Computed values

Calculations on Al6LiTi [P4/mmm, No. 123] with r2SCAN meta-GGA yield a bulk modulus B of 94 GPa.

With r2SCAN meta-GGA, we obtain for tetragonal BaO2 [I4/mmm] a bulk modulus B of 77 GPa. Experiment gives it a bulk modulus of 105 GPa.

Calculations on Hf2SnC MAX phase [P63/mmc] with r²SCAN+rVV10 yield a bulk modulus B of 152 GPa. In experiments on it, the bulk modulus is 169 GPa (211 MAX phase, hexagonal, powder, 300 K, high-pressure energy-dispersive XRD in DAC).

Calculations on Ga3Y [P63/mmc, No. 194] with r2SCAN meta-GGA yield a bulk modulus B of 78 GPa.

Calculations on O3ScSr2 [Immm, No. 71] with r2SCAN meta-GGA yield a bulk modulus B of 114 GPa.

Calculations on ordered ZnSe0.8S0.2 [R3m, No. 160] with r2SCAN meta-GGA yield a bulk modulus B of 67 GPa.

Calculations on Ge2PrRh2 [I4/mmm, No. 139] with r2SCAN meta-GGA yield a bulk modulus B of 131 GPa.

Calculations on As4Ca5P4 [C2/m, No. 12] with r2SCAN meta-GGA yield a bulk modulus B of 51 GPa.

With r2SCAN meta-GGA, we obtain for Fe5Ni4 [I4/mmm, No. 139] a bulk modulus B of 192 GPa.

With r2SCAN meta-GGA, we obtain for CsF7Y2 [Cmmm, No. 65] a bulk modulus B of 65 GPa.

Calculations on calcium zinc oxysulfide [P63mc, No. 186] with r2SCAN meta-GGA yield a bulk modulus B of 78 GPa.

With r2SCAN meta-GGA, we obtain for C2TaTi [P4/mmm, No. 123] a bulk modulus B of 305 GPa.